## Ti2NiB3 [Cmcm], compare: mixture
DFT-LDA results
volume in LDA: 9.06 Å³ per atom
formation energy in LDA: -0.953 eV per atom

## C15 YNi2, compare: elements
DFT-LDA results
volume in LDA: 14.20 Å³ per atom
formation energy in LDA: -0.469 eV per atom
lab value: volume 15.04 Å³/atom (diffraction)

## Co9Al [P4/m], compare: mixture
DFT-LDA results
volume in LDA: 10.24 Å³ per atom
formation energy in LDA: -0.087 eV per atom
largest moment on an atom in LDA: 1.46 μB